Calculated properties

LuIn2Bi2As in P-6m2, at 1.5 GPa / DFT (LDA) / change in volume -4.115 %
Mg3P2 in P-3m1 / vdW-DF-C09 / lowest optical phonon at the zone centre (negative if imaginary) 171.3 cm⁻¹
HfZrTiN3 in P3m1, +2.25% biaxial strain in the (0001) plane / DFT-PBEsol / volume 11.1 Å³/atom
Ba2TiNbO6 in P4/mmm, +2% biaxial strain in the (001) plane, other dimensions held / DFT-PBE / theoretical band gap 0.00 eV
Sc2AuAlGe2 in Pmm2 / vdW-DF / volume 19.4 Å³/atom
ordered Ga0.5In1.5O3 in R3 / PBE0 / theoretical smallest direct gap 3.736 eV
KNiV3O9 in R3 / DFT (r2SCAN) / largest spin moment on one atom 1.660 μB
RuCoSi4 in P4/mmm / MACE-MPA-0 (machine-learned potential) / formation energy -0.38 eV/atom
zinc-blende CdS, at 3 GPa / PET-MAD-S 1.6 (machine-learned potential) / volume 24.2 Å³/atom; vs experiment: CdS (F-43m) at ambient pressure: volume = 24.81 Å³/atom (diffraction)
ordered Hf0.5Zr0.5O2 in Pc / PW91 / theoretical smallest direct gap 4.301 eV
MoN in P63/mmc / DFT-PBEsol / bulk modulus 383 GPa; vs experiment: MoN (P63mc): bulk modulus = 345 GPa (powder, synchrotron X-ray diffraction in a diamond anvil cell)
LuYO3 in P3m1 / revPBE / mean electron effective mass 0.48 m_e
KCdLuH6 in P3m1 / DFT-PBEsol / volume 10.6 Å³/atom
WRe in Cmmm, -2% biaxial strain in the (100) plane / DFT-PBE / density of states within about 0.2 eV of the Fermi level 0.828 states/eV per atom / mean Fermi velocity 7.065 10⁵ m/s / energy relative to the unstrained cell 17.38 meV/atom / mean in-plane stress, positive in tension -9.077 GPa
InPbSi in P63/mmc, at 1 GPa / SCAN / volume 23.8 Å³/atom
MgInAlO4 in R3m, +1.5% uniaxial strain along [0001], other dimensions held / DFT-PBEsol / mean distance to the nearest neighbour 1.958 Å / shortest distance from O to its first shell of neighbours 1.879 Å / longest distance from O to its first shell of neighbours 2.190 Å
Ba3CdF8 in Pm-3m / DFT-PBE / lowest optical phonon at the zone centre (negative if imaginary) -102.9 cm⁻¹ / mean electronic relative permittivity 2.463 / long-wavelength refractive index (mean over directions) 1.569 / birefringence (extraordinary less ordinary index) 0.000
Li2NbBiO6 in R-3 / DFT-PBE / theoretical band gap 1.48 eV
FePtPd6 in P4/mmm / RPBE / density of states within about 0.2 eV of the Fermi level 1.123 states/eV per atom / spin polarisation near the Fermi level -26.85 % / largest spin moment on one atom 3.288 μB
SrCl2 in Pnnm / GW (G₀W₀@LDA) / theoretical band gap 7.96 eV; vs experiment: SrCl2 (Fm-3m): band gap = 7.5 eV (Cl K and L2)
MgSO4 in Cmcm, -0.5% biaxial strain in the (001) plane / HSE06@PBE / theoretical band gap 7.95 eV
Co2Si in Pnma / DFT (r2SCAN) / density of states within about 0.4 eV of the Fermi level 0.663 states/eV per atom / spin polarisation near the Fermi level -30.26 % / largest spin moment on one atom 1.040 μB
Fe3Cu5 in P4mm / MACE-MPA-0 (machine-learned potential) / formation energy 0.10 eV/atom
ordered Ta0.5Nb0.5C in R-3m / DFT-PBE / density 11.01 g/cm³ / mean distance to the nearest neighbour 2.235 Å / lattice constant a 3.166 Å / lattice constant c 15.53 Å / mean distance from the Ta site to its 6 nearest neighbours 2.231 Å
ordered Sc0.75In0.25N in R-3m, at 20 GPa / TPSS / theoretical band gap 0.60 eV
CdSSe4 in Pmn2_1 / HSE06@PBE / theoretical smallest direct gap 1.325 eV
NaGaSSe, free-standing 2D crystal, on the lattice of InGaSSe / DFT (LDA) (remark: doubtful) / work function 7.63 eV
Zr4Ti3N7 in C2/m / MACE-MPA-0 (machine-learned potential) / bulk modulus 251 GPa
MnFe2Co in Pmmm / PBE+D2 (remark: doubtful: it includes the strain energy of another functional's geometry) / formation energy 0.03 eV/atom
CoNiCu2 in Pmm2 / DFT (r2SCAN) (remark: doubtful: it includes the strain energy of another functional's geometry) / formation energy 0.10 eV/atom
ordered NiGe0.125Si0.875 in R3 / DFT-PBE / theoretical band gap 0.00 eV
LaYO3 in P3m1 / hybrid DFT (HSE06) / theoretical band gap 5.50 eV